Formula, Space group, System, Functional, Remark, Result, experiment
Pb2ZrHfO6, R3m, -, DFT (PBE), doubtful: it includes the strain energy of another functional's geometry, ΔEf -2.47 eV/atom, -
InAlSn2O6, R3, -1% biaxial strain in the (0001) plane, PET-OMat-S+D3(BJ) (machine-learned potential), -, cell volume per atom 12.4 Å³ per atom, -
hexagonal LaFeNi4, P-6m2, "biaxial ε∥ = +1.5%, (0001) plane", DFT (PBEsol), -, length of lattice vector a 5.043 Å; c 3.877 Å; ρ 8.354 g cm⁻³; average nearest-neighbor distance 2.504 Å; shortest bond length from Ni to its first coordination sphere 2.422 Å; d_max from Ni to its first coordination shell 2.528 Å, -
rhombohedral bismuth sulphide, R-3m, -, rev-vdW-DF2, -, cell volume per atom 26.4 Å³ per atom, Bi2S3 (Pnma): volume 25.35 Å³/atom (diffraction)
rhombohedral AuBiTeSe, R3m, -, DFT (PBEsol), -, DOS near EF (about ±0.2 eV) 0.316 states/eV per atom; mean carrier speed at the Fermi energy 7.741 10⁵ m/s, -
orthorhombic Ag3Al5, Amm2, -, EAM (force field), -, cell volume per atom 16.7 Å³ per atom, -
GaAlN2, Pmc21, -, DFT (PBEsol), -, lowest Γ-point phonon frequency excluding acoustic modes (imaginary reported as negative) 140.1 1/cm, -
orthorhombic ordered PbS0.75Se0.25, Cmmm, "biaxial ε∥ = -3%, (001) plane", DFT (PBE), -, cell volume per atom 26.8 Å³ per atom, -
Ba2Hf2N3H3, P-4m2, -, PET-MAD-S 1.6 (machine-learned potential), -, second-order elastic constant C44 65.66 GPa; polycrystalline Poisson's ratio ν (Hill average) 0.238; polycrystalline P-wave velocity 5.081 km/s; shear sound speed (polycrystalline) 2.979 km/s; Debye characteristic temperature from elastic data 399.1 K, -
cubic MoRu2Al, Fm-3m, -, r2SCAN meta-GGA, -, cell volume per atom 14.1 Å³ per atom, -
trigonal Nb3VC2, P3m1, -, MACE-MPA-0 (machine-learned potential), -, ΔEf -0.50 eV/atom, -
trigonal Ga5AlN6, P31m, -, DFT (PBEsol), -, length of lattice vector a 5.492 Å; c 5.159 Å; ρ 5.664 g cm⁻³; average nearest-neighbor distance 1.923 Å, -
trigonal ordered GaAs0.875P0.125, P3m1, "biaxial ε∥ = -2.4%, (0001) plane", DFT-LDA, -, elastic strain energy 15.35 meV atom⁻¹; direction-averaged in-plane stress σip (positive for tension) -4.782 GPa, -
Zr2TiGeO8, Cm, -, DFT-LDA, -, theoretical Eg (direct) 3.519 eV, -
rhombohedral Cu2Cd3P10, R3m, "+1% strain along [1-100], no Poisson relaxation", DFT (PBEsol), -, average nearest-neighbor distance 2.279 Å; shortest bond length from P to its first coordination sphere 2.186 Å; d_max from P to its first coordination shell 2.317 Å, -
hexagonal HfMoS4, P-6m2, "biaxial ε∥ = -1.5%, (0001) plane", LDA+SOC, doubtful, DOS near EF (about ±0.2 eV) 0.125 states/eV per atom, -
monoclinic carborundum, Cm, -, DFT (PBE), -, cell volume per atom 10.6 Å³ per atom, SiC (R3m): volume 10.33 Å³/atom (diffraction)
orthorhombic ordered AlAs0.5Sb0.5, C222, "-4.5% strain along [100], no Poisson relaxation", DFT (PBE), -, elastic strain energy 15.47 meV atom⁻¹; uniaxial tensile stress (negative in compression) -4.160 GPa, -
BN, P-6m2, at 8 GPa, r2SCAN+rVV10, -, theoretical Eg (direct) 4.894 eV, "BN (hexagonal (h-BN), P63/mmc): smallest direct gap 6.45 eV (film, doped, 300 K, photocurrent excitation spectroscopy)"
trigonal ordered WS0.5Se1.5, P3m1, under uniaxial strain of +0.5% in the [1-100] direction, GFN1-xTB (tight binding), -, cell volume per atom 18.4 Å³ per atom, -
monoclinic Fe3Co2Pd5, C2/m, "ε_biax = +1.6% in the (100) plane, all other strains zero", DFT-LDA, -, magnetization M 1.46 μ_B/atom, -
monoclinic InHgH2O2, C2, -, DFT (PBEsol), doubtful, length of lattice vector a 8.395 Å, -
WMo2S4TeSe, -, "freestanding sheet, -1.5% in-plane biaxial strain", DFT (PBE), doubtful, ionization potential (IP) 5.05 eV, -
cubic W3Co20B6, Fm-3m, -, DFT (PBE), -, magnetization M 0.42 μ_B/atom, -